compound  symmetry  system  theory  remark  result  experimental value
NiFeCo6  Cmmm  -  PBEsol+DMFT  -  largest paramagnetic-state d-shell local moment at long times 1.752 μB; max. d-shell μ_inst 2.355 μB  -
CdS  P63mc  -  vdW-DF-C09  -  volume 25.1 Å3/atom  CdS (F-43m): volume 24.81 Å³/atom (diffraction)
Pt5GeP  P4/mmm  -  HSE06  -  theoretical E_g 0.00 eV  -
SrZrSb  I4/mmm  +2.4% biaxial strain in the (001) plane  r2SCAN  -  near-Fermi-level density of states (DOS, window half-width ≈ 0.2 eV) 0.969 states/eV per atom; elastic strain energy 9.658 meV per atom; direction-averaged in-plane stress σ_ip (positive for tension) 2.091 GPa  -
NpCl3  P63/m  +1% uniaxial strain along [0001]  PBEsol  -  maximum site-projected spin moment 3.932 μB; elastic strain energy 0.294 meV per atom; uniaxial stress σ (positive in tension) 0.421 GPa  -
GaAlPAs  Pmm2  at 3 GPa  PBEsol  -  static ε_r 12.1  -
MnGe2  I4/mmm  -  WC  -  near-Fermi-level density of states (DOS, window half-width ≈ 0.2 eV) 0.399 states/eV per atom; ⟨v_F⟩ 3.701 10⁵ m/s; DOS spin polarization near E_F 68.19 %; maximum site-projected spin moment 1.150 μB  -
CsTlRuF6  F-43m  -  LDA  -  DOS spin polarization near E_F -100 %; maximum site-projected spin moment 1.446 μB  -
C  Fd-3m  -  r²SCANh  -  theoretical direct gap E_g,dir 6.653 eV  smallest direct gap 7.35 eV (diamond)
NbW3S5Te3  P3m1  +3% biaxial strain in the (0001) plane, other dimensions held  HSE06+D3(BJ)  -  near-Fermi-level density of states (DOS, window half-width ≈ 0.4 eV) 0.192 states/eV per atom  -
cubic Laves phase PuAl2  -  -  rev-vdW-DF2  not the ground state; doubtful: it includes the strain energy of another functional's geometry  E_f -0.45 eV per atom  formation enthalpy -140 kJ/mol
6R-TaS2  -  -  LDA  -  near-Fermi-level density of states (DOS, window half-width ≈ 0.2 eV) 0.576 states/eV per atom  -
Ca3Mg6BiSb2As3  P31m  -  HSE06  -  calculated density 4.005 g/cm^3; average distance from each atom to its closest neighbor 2.807 Å; lattice parameter a 7.828 Å; c-axis lattice parameter 7.371 Å; Bi-site bond length averaged over the 7 nearest neighbours 3.027 Å  -
Co2In  P63/mmc  -  HSE06  doubtful: the run may have ended in a false, metastable or unconverged electronic or spin state  magnetization M 1.28 μB/atom  -
W5Mo7  P2/m  +2% biaxial strain in the (001) plane, other dimensions held  LDA  -  theoretical E_g 0.00 eV  -
Sc2CoRh3Sn2  Fmmm  +3% uniaxial strain along [100]  r2SCAN  -  lattice parameter a 7.203 Å; lattice parameter b 8.421 Å; c-axis lattice parameter 8.564 Å; calculated density 8.885 g/cm^3; average distance from each atom to its closest neighbor 2.770 Å; shortest Rh nearest-neighbour distance 2.770 Å  -
β-Sn  I41/amd  -  CHGNet 0.3.0 (machine-learned potential)  -  volume 30.1 Å3/atom  volume 27.05 Å³/atom (diffraction)
Pb2Bi2S7  Imma  -  LDA  doubtful  near-Fermi-level density of states (DOS, window half-width ≈ 0.4 eV) 0.258 states/eV per atom  -
SrCaPd8Sn4  I422  -  r2SCAN  -  E_f -0.68 eV per atom  -
TiMnPtAl  F-43m  -  PBEsol  -  E_f -0.73 eV per atom  -
elpasolite Cs2NaYbF6  -  -  HSE06+BSE  -  binding energy of the lowest zero-momentum exciton 1.485 eV; refractive index at 589 nm including excitonic effects 1.590  -
TiCo5  Cm  +0.75% biaxial strain in the (010) plane  r2SCAN  doubtful: a reported test of magnetic order or of stability may not show what is said of it  magnetization M 1.08 μB/atom  -
Ru2Ir9Co  P4/mmm  -  LDA  doubtful  maximum site-projected spin moment 0.054 μB  -
Ta5W4Co  P4/mmm  -  PET-OMat-S (machine-learned potential)  -  c44 57.94 GPa; ν (Hill average) 0.366; speed of sound (longitudinal, polycrystalline) 4.328 km s⁻¹; isotropic aggregate V_S 1.988 km s⁻¹; θ_D from elastic constants 261.5 K  -